Calculated properties

Q: What does HSE06 give for the (110) VMo4Ir5 surface [P4/mmm, tetragonal] (3.9 Å thick layer)?
A: The work function is 4.6 eV.

Task: estimate the PBEsol result for BaMg2PNO8 [P3, trigonal].
Answer: mean electronic relative permittivity 2.610, long-wavelength refractive index (mean over directions) 1.616 and birefringence (extraordinary less ordinary index) 0.002

Measurements on SnS (alpha-SnS, orthorhombic Pnma) find a band gap of 1.05 eV.
Task: estimate the HSE06 result for SnS [Cmc21].
Answer: computed band gap 1.4 eV

Q: What does HSE06 give for ScIrCoIn [F-43m, cubic]?
A: The density of states within about 0.4 eV of the Fermi level is 0.222 states/eV per atom.